{"formula": "ZrS2 (zirconium disulfide)", "case": "freestanding sheet, isotropic in-plane strain of +0.75%", "xc": "DFT-PBEsol", "ΔE vs. the undeformed cell [meV per atom]": 1.124, "average in-plane stress σ_2D (+ tensile, − compressive) [N/m]": 0.682}
{"formula": "hexagonal zinc indium gallium oxide (Zn4InGaO7)", "sg": "P63/mmc", "case": "(0001)-plane biaxial strain: +2.4%, cell clamped out of plane", "xc": "DFT-PBE", "mean nearest-neighbour (NN) spacing [Å]": 2.020, "min. O–1NN distance [Å]": 1.966, "maximum distance from O to its first-shell neighbors [Å]": 2.246}
{"formula": "vacancy-ordered double perovskite cesium hexachlorostannate", "case": "+0.8% strain applied along the [001] axis", "xc": "DFT (LDA)", "remark": "doubtful", "direction-averaged hole mass m_h (harmonic mean) [m0]": 1.311}
{"formula": "hexagonal ordered Si0.5Ge0.5", "sg": "P63/mmc", "xc": "DFT-PBEsol", "formation energy from the elements [eV/atom]": 0.27}
{"formula": "antifluorite lithium telluride", "xc": "RPBE", "cell volume per atom [Å3/atom]": 24.0, "lab value": "volume = 22.93 Å³/atom (diffraction)"}
{"formula": "Ta5W5N12", "sg": "P321", "xc": "MACE-MPA-0 (machine-learned potential)", "lowest Γ-point phonon frequency excluding acoustic modes (imaginary reported as negative) [1/cm]": 48.07}
{"formula": "4H-barium ruthenate", "sg": "P63/mmc", "xc": "SevenNet-l3i5 (machine-learned potential)", "cell volume per atom [Å3/atom]": 14.1, "lab value": "BaRuO3 (R-3m): volume = 13.78 Å³/atom (diffraction)"}
{"formula": "zinc-blende gallium arsenide", "sg": "F-43m", "xc": "DFT-PBEsol", "lattice parameter a [Å]": 5.661, "ρ [g cm⁻³]": 5.296, "mean nearest-neighbour (NN) spacing [Å]": 2.451, "min. As–1NN distance [Å]": 2.451, "maximum distance from As to its first-shell neighbors [Å]": 2.451, "lab value": "a = 5.653 Å (zincblende, 300 K), density = 5.32 g/cm³ (cubic, 298 K)"}